Calculated properties

| crystal | symmetry | case | experimental value | theory | remark | result |
|---|---|---|---|---|---|---|
| AlScYN3 | #44 | under an applied pressure of 12 GPa | - | DFT-PBEsol | doubtful | electron effective mass m* 0.26 m₀ |
| 4H-GeC | P63mc | -2% biaxial strain in the (0001) plane | - | DFT-r2SCAN | - | lowest zone-center optical phonon frequency (negative if imaginary) 119.4 1/cm |
| Pb2TiSnO6 | Amm2 | +6.75% shear strain between [001] and [010] | - | MS2 | - | electron effective mass m* 0.40 m₀ |
| VNbCN | P3m1 | - | - | DFT-PBEsol | - | a-axis lattice constant 2.884 Å; lattice parameter c 5.475 Å; theoretical density 7.151 g/cm³; ⟨dNN⟩ 2.126 Å |
| PbSn | F222 | +1% biaxial strain in the (100) plane, other dimensions held | - | DFT-PBEsol | - | computed band gap Eg 0.00 eV |
| zincblende Si0.5Ge0.5 | - | - | - | optB88-vdW | - | mean atomic volume 22.2 Å³ per atom |
| PbTi2SnO6 | Fm-3m | - | - | DFT-PBEsol | - | formation enthalpy -2.36 eV per atom |
| PtNiAg2O4 | #7 | - | - | PBE+U | - | largest local magnetic moment (spin contribution) 1.750 μB |
| ordered PtTe0.25S0.75Se | #156 | - | - | DFT-PBEsol | - | formation enthalpy -0.39 eV per atom |
| titanium orthosilicate | #186 | - | - | LDA+U | - | electron effective mass m* 3.25 m₀ |
| NbTaCN | #156 | under biaxial strain of +2.4% in the (11-20) plane | - | DFT-PBE | - | average DOS within approximately ±0.2 eV of the Fermi level 0.600 states/eV per atom |
| GeSe | - | sheet, +0.75% uniaxial strain along a shortest lattice vector | - | DFT-PBE | without LO-TO splitting | highest-frequency Γ mode without LO–TO splitting 232 1/cm |
| ordered Al0.5Ga0.5N | #166 | - | - | DFT-PBE | - | computed band gap Eg 2.41 eV |
| 4H-silicon carbide | - | - | SiC (3C, F-43m): smallest direct gap 6.0 eV (298 K) | DFT-PBEsol | - | computed Eg^dir 3.247 eV |
| ferrous chloride | #12 | - | FeCl2 (R-3m): saturation moment per atom 1.467 μB (single crystal, in a saturating field, 4.2 K, saturation magnetisation above the metamagnetic transition) | rVV10 | not the ground state | magnetization M 0.00 μB per atom |
| ordered CrHf0.5Zr0.5N2 | #65 | under biaxial strain of -1.5% in the (001) plane | - | WC | - | computed band gap Eg 0.00 eV |
| WC3O8 | #5 | - | - | DFT (LDA) | - | formation enthalpy -1.35 eV per atom |
| hcp iron | #194 | under uniaxial strain of -3% in the [11-20] direction | - | EAM (force field) | without LO-TO splitting | highest-frequency Γ mode without LO–TO splitting 205 1/cm |
| TaVO5 | Pm | on the lattice of TaNbO5 | - | DFT-PBE | - | ⟨dNN⟩ 1.871 Å; average of the 6 shortest interatomic distances from the V site 2.001 Å |
| CaRbBr2I | #51 | - | - | AM05 | - | lowest zone-center optical phonon frequency (negative if imaginary) -30.27 1/cm |
| copper gallium sulfide | #160 | - | CuGaS2 (chalcopyrite, I-42d): density 4.29 g/cm³ | DFT-PBE | - | a-axis lattice constant 3.744 Å; lattice parameter c 17.66 Å; theoretical density 4.585 g/cm³; ⟨dNN⟩ 2.338 Å |
| ordered InAs0.75P0.25 | #215 | - | - | GFN1-xTB (tight binding) | without LO-TO splitting | highest-frequency Γ mode without LO–TO splitting 319 1/cm |
| AlBN2 | #187 | - | - | HSEsol | - | computed band gap Eg 4.26 eV |
| SnZnO2 | #129 | - | - | PBE+D3(BJ) | - | computed Eg^dir 1.499 eV |